Computed values

bismuthinite (bismuth trisulfide)
functional: r2SCAN0
total (electronic + ionic) dielectric constant: 62
experiment: static permittivity = 100 (single crystal)

Tl4Nb2S11 [P-1, triclinic]
functional: PBEsol
atomic volume: 25 Å³/atom
experiment: volume = 25.44 Å³/atom (diffraction)

MnPt (platinum manganese) [P4/mmm, tetragonal]
functional: rVV10
atomic volume: 15 Å³/atom
experiment: volume = 14.66 Å³/atom (diffraction)

Ba3ThSe7 [Imm2, orthorhombic]
functional: r2SCAN+D4
calculated energy gap: 1.2 eV

CsAg5Te3 [P42/mnm], on the r2SCAN+rVV10 structure
functional: r2SCANh
calculated E_g^dir: 0.64 eV

CrSb2 [Pnnm]
functional: r2SCANh
formation energy from the elements: -0.1 eV per atom

Na2Be4(B2O5)(BO3)2 [P1, triclinic]
functional: vdW-DF2
atomic volume: 10 Å³/atom

FeTe2O5Br [P21/c]
functional: HSEsol
net magnetic moment μ: 0.0 μ_B/atom

KAg2PS4 [I-42m]
functional: vdW-DF3-opt2
atomic volume: 22 Å³/atom
experiment: volume = 22.56 Å³/atom (diffraction)

atokite (Pd3Sn)
functional: HSEsol
formation energy from the elements: -0.7 eV per atom

rutile SnO2 [P42/mnm]
functional: rev-vdW-DF2
formation energy from the elements: -1.8 eV per atom
experiment: formation enthalpy = -138.8 kcal/mol (rutile)

PdCrO2 [R-3m, rhombohedral]
functional: PBE+D3
length of lattice vector a: 2.891 Å
c-axis length: 18.309 Å
experiment: a = 2.923, c = 18.093 Å (delafossite, 300 K, hexagonal setting, synchrotron X-ray powder diffraction)

orthorhombic dinickel silicide
functional: BEEF-vdW
atomic volume: 11 Å³/atom
experiment: volume = 10.92 Å³/atom (diffraction)

Cs2HgSn3S8 [P2_12_12_1, orthorhombic]
functional: PBE0
atomic volume: 34 Å³/atom
experiment: volume = 30.25 Å³/atom (293 K, diffraction)

beta-pyrochlore KOs2O6
functional: rVV10
local spin moment on Os: 0.00 μ_B

Re2P [Pnma, orthorhombic]
functional: RPBE
isotropic modulus of rigidity: 180 GPa
isotropic modulus of elasticity E: 447 GPa
isotropic Poisson's ratio: 0.242
elastic constant C11: 614 GPa
elastic constant C12: 195 GPa
elastic constant C13: 181 GPa

NaNO2 [Imm2]
functional: vdW-DF3-opt2
length of lattice vector a: 3.491 Å
lattice parameter b: 5.416 Å
c-axis length: 5.519 Å
experiment: a = 3.642, b = 5.375, c = 5.653 Å (diffraction, on the paper's own axes)

zinc-blende InAs [F-43m]
functional: r2SCAN+D4
bulk elastic modulus: 59 GPa
experiment: bulk modulus = 57.94 GPa

L12 FePd3 [Pm-3m]
functional: PBE0
formation energy from the elements: -0.3 eV per atom
experiment: formation enthalpy = -63.99 kJ/mol (high-temperature direct synthesis calorimetry)

CdSb (cadmium monoantimonide) [Pbca, orthorhombic]
functional: HSEsol
isotropic modulus of rigidity: 24.3 GPa
isotropic modulus of elasticity E: 62.9 GPa
isotropic Poisson's ratio: 0.294
elastic constant C11: 79.7 GPa
elastic constant C12: 36.8 GPa
elastic constant C13: 30.3 GPa

monoclinic chromium monosulfide
functional: revPBE+D3
remark: D3 may have made this false; in its own antiferromagnetic order
net magnetic moment μ: 0.0 μ_B/atom

LaVO4 (lanthanum orthovanadate) [P2_1/c, monoclinic]
functional: MS2
atomic volume: 14 Å³/atom
experiment: volume = 13.91 Å³/atom (diffraction)

ThOS [P4/nmm]
functional: SCAN
atomic volume: 18 Å³/atom
experiment: volume = 17.66 Å³/atom (diffraction)

C15 GdFe2 [Fd-3m, cubic]
functional: r2SCAN+rVV10
formation energy from the elements: 0.0 eV per atom
experiment: formation enthalpy = -35 kJ/mol (at 298 K, by solution calorimetry)